First-principles data

Ba2PdO3 (Immm, No. 71) was studied in r2SCAN, where its electronic permittivity by r2SCAN equals 5.38.
K2Dy4Cu4S9 (C2/m) was studied in r2SCAN, where its shear modulus equals 36 GPa and its Young's modulus equals 91 GPa.
Ba4Cu3Si5 (R3) was studied in vdW-DF-cx, where its volume equals 23.8 Å³/atom.
Within r2SCAN, the (01-12) face of Mg5Ta3N8 (R-3m, No. 166) is found to have a surface energy of 1.28 J/m2.
Within r2SCAN0, PbPd7BrF15 (R3) is found to have a theoretical band gap of 3.64 eV.
Within HSE06, CdZnBe2Te4 (I-4, No. 82) is found to have a theoretical band gap of 2.81 eV.
Within r2SCAN, Sr11Ta3O18 (P321, No. 150) is found to have a shear modulus of 51 GPa and a Young's modulus of 130 GPa.
Within r2SCAN+rVV10, a neutral missing Cd atom in Cd2Be3Se4S (Cmc2_1, No. 36) (cadmium chemical potential at its upper limit) is found to have a defect formation energy of 3.94 eV.
chalcopyrite silver aluminium sulfide was studied in r2SCAN, where its energy of formation equals -0.91 eV/atom.
Ti3Si2B2 (P-3m1) was studied in r2SCAN, where its density equals 4.24 g/cm³, its cohesive energy equals 5.88 eV/atom and its states at Fermi level equals 0.332 per eV per atom.
HgCdO2 (P4122) was studied in HSE06, where its energy of formation equals -0.64 eV/atom.
diiron boride (Fe2B) (Fddd, No. 70) was studied in r2SCAN, where its largest atomic moment equals 2.49 μB, its magnetisation equals 2.00 T, its size of the spin polarisation at Fermi level equals 53 % and its lead of parallel spins over the best other order equals 158 meV per magnetic atom. In experiments on Fe2B (tetragonal CuAl2-type, I4/mcm), the ordered moment is 1.9 μB (for Fe). In experiments on Fe2B (tetragonal, I4/mcm), the saturation magnetisation is 1.596 T (293 K).
Within HSE06, Ba4Zr3TiO12 (P4/mmm) is found to have a theoretical band gap of 3.37 eV.
Within r2SCAN, a H interstitial defect in Ni3ZnSi4As (C2/c, No. 15) is found to have a binding energy of one added H atom of -0.95 eV, a volume that one added H atom takes up of 5.4 Å³ and a change of the cell's net moment with one H atom added of 0.00 μB.
Within r2SCAN+rVV10, TlV3O8 (P2_1/m, No. 11) is found to have an energy of formation of -2.37 eV/atom.
Hf5As4 (I4/m, No. 87) was studied in r2SCAN, where its energy of formation equals -0.82 eV/atom.